DFT results

* AlB5P5As (Pm), under uniaxial strain of +1% in the [010] direction: HSE06 calculated smallest direct gap 0.888 eV
* CsCl-type CoSi (Pm-3m), +1% uniaxial strain along [001]: MS0 net moment 0.47 μB per atom
* CsKC8N6 (Cm): r2SCAN (remark: doubtful: two programs disagree under PBEsol) volume 20.5 Å³ per atom
* zinc-blende ZnS (F-43m), -0.8% biaxial strain in the (110) plane: r2SCAN (remark: without LO-TO splitting) top optical phonon 280 cm⁻¹ [expt.: unstrained ZnS (F-43m): highest zone-centre phonon 276.9 cm⁻¹ (inelastic neutron scattering at room temperature)]
* Rb2Mg2PAs (P4mm): LAK volume 27.7 Å³ per atom
* anhydrite (calcium sulphate) (Cmcm), under uniaxial strain of -0.8% in the [100] direction: r2SCAN volume 12.6 Å³ per atom [expt.: unstrained CaSO4 (Cmcm): volume 12.73 Å³/atom (diffraction)]
* ScInW2O8 (P-3m1): MGGAC calculated smallest direct gap 4.051 eV
* LaNiGe2 (R-3m): r2SCAN+rVV10 resistivity times mean free path, ρλ (in the basal plane) 19.41 10⁻¹⁶ Ω m², resistivity times mean free path, ρλ (along c) 19.36 10⁻¹⁶ Ω m²
* MgHgS2 (Pmc21): PET-OMAD-S (machine-learned potential) shear modulus (Hill average) 15.24 GPa, Young's modulus (Hill average) 41.97 GPa, energy relative to the P-4m2 structure -1.50 meV/atom, Poisson's ratio (Hill average) 0.377, longitudinal speed of sound in a polycrystal 3.912 km/s, transverse speed of sound in a polycrystal 1.740 km/s
* Hf4SSe7 (P3m1): r2SCAN+D3(BJ) density 7.233 g/cm³, mean distance to the nearest neighbour 2.646 Å, lattice constant a 3.736 Å, lattice constant c 24.67 Å, mean distance from the Hf site to its 6 nearest neighbours 2.652 Å
* Ba2AuP (R-3m): PBEsol calculated band gap 0.60 eV
* VPd2 (Immm): MEAM (force field) (remark: without LO-TO splitting) top optical phonon 247 cm⁻¹
* In5PAs3Sb (R3m): PBEsol (remark: without LO-TO splitting) top optical phonon 300 cm⁻¹
* TiTaNb4N6 (P-6m2): HSE06 calculated band gap 0.00 eV
* TiAgB (Cmcm): HSE06 (remark: without LO-TO splitting) top optical phonon 854 cm⁻¹
* ZrRh2 (Fd-3m): r2SCAN energy of formation -0.65 eV per atom